Computed values

compound  symmetry  system  theory  remark  volume [Å³/atom]  expt.
hexagonal WC  -  -  vdW-DF-C09  -  10.4  volume 10.38 Å³/atom (diffraction)
hexagonal Pt2Si  -  -  CHGNet 0.3.0 (machine-learned potential)  doubtful: it relaxed to a cell whose proportions differ from the given one's by over 8%  15.1  Pt2Si (I4/mmm): volume 15.49 Å³/atom (diffraction)
TiVC  R3m  -  DFT (PBEsol)  -  11.7  -
D022 VAl3  I4/mmm  +1% biaxial strain in the (001) plane  r2SCAN meta-GGA  -  14.7  -
TiAl3-type Ga3Nb  -  -1.5% biaxial strain in the (001) plane  PET-OMat-S (machine-learned potential)  -  15.7  unstrained Ga3Nb (I4/mmm): volume 15.69 Å³/atom (diffraction)
ScAlN2  R3m  -  DFT (PBEsol)  -  12.4  -
cristobalite-type BAsO4  -  -  DFT (PBEsol)  -  11.6  volume 11.26 Å³/atom (diffraction)
NaNGeO  R3m, rhombohedral  -  r2SCAN meta-GGA  -  17.4  -
Y-Cd-Hg compound Y4CdHg3  Im-3m, cubic  -  DFT (PBEsol)  -  24.7  -
AlV2C MAX phase  -  at 6 GPa  DFT (PBEsol)  -  11.3  -
fcc Re  -  -  r2SCAN meta-GGA  -  14.7  Re (P63/mmc): volume 14.71 Å³/atom (diffraction)
B2 PdCu  Pm-3m  -  EAM (force field)  -  13.7  volume 13.34 Å³/atom (diffraction)
TiNbWAl5  P4/mmm  -  r2SCAN meta-GGA  -  15.8  -
Ca3GeAs  Pm-3m, cubic  -  r2SCAN meta-GGA  -  32.7  -
tetragonal SrC2  I4/mmm, tetragonal  -2% uniaxial strain along [110]  DFT (PBEsol)  -  18.1  unstrained SrC2 (I4/mmm): volume 19.09 Å³/atom (diffraction)
perovskite MgKF3  Pm-3m, cubic  -  DFT (PBEsol)  -  12.7  volume 12.67 Å³/atom (diffraction)